Ca(HF)(AsF6)2 (P21/c): calculated and measured properties

Volume. In the lab it is 13.47 Å³/atom (diffraction). Calculations give 13.59 Å³/atom with r²SCAN.